Calculated properties

[rVV10] HfMoPtS₆ (P3m1, no. 156): cell volume per atom = 20 Å³/atom
[r²SCAN] Mo₄IrPt₃ (Amm2, no. 38): cell volume per atom = 15 Å³/atom
[SG4] SiPtO₄ (I4₁md, no. 109): cell volume per atom = 9 Å³/atom
[PET-OMAD-S (machine-learned potential)] CrB-type niobium monoboride (Cmcm, no. 63): cell volume per atom = 11 Å³/atom; vs expt.: volume = 11.39 Å³/atom (diffraction)
[MS0] HfTi3O8 (Pm): cell volume per atom = 18 Å³/atom
[PBEsol] BaSrRuCdO₆ (Cm, no. 8): cell volume per atom = 14 Å³/atom
[EAM (force field)] MoCu3 (Pmm2): cell volume per atom = 13 Å³/atom
[PBEsol] Ca2Cu4Te3Se (Cm): cell volume per atom = 22 Å³/atom
[PBEsol0] Sn₂Pb₃Se₂Te₃ (R3m, no. 160), -2.4% uniaxial strain parallel to [1-100]: cell volume per atom = 30 Å³/atom
[GFN1-xTB (tight binding)] ordered Si₀.₅Ge₀.₅ (R-3m, no. 166): cell volume per atom = 23 Å³/atom
[PET-OMat-S (machine-learned potential)] Hf₂MnN (Cmcm, no. 63): cell volume per atom = 15 Å³/atom
[PET-OMat-S (machine-learned potential)] LiTlMoF6 (P312): cell volume per atom = 18 Å³/atom
[rMS-RPBEl] cubic perovskite cesium metatantalate: cell volume per atom = 14 Å³/atom
[r2SCAN-L] LiLaTe2 (R-3m): cell volume per atom = 32 Å³/atom
[r²SCAN] YAu3B2 (P6/mmm): cell volume per atom = 15 Å³/atom
[PBEsol] CaMgBiH (P4/nmm, no. 129): cell volume per atom = 21 Å³/atom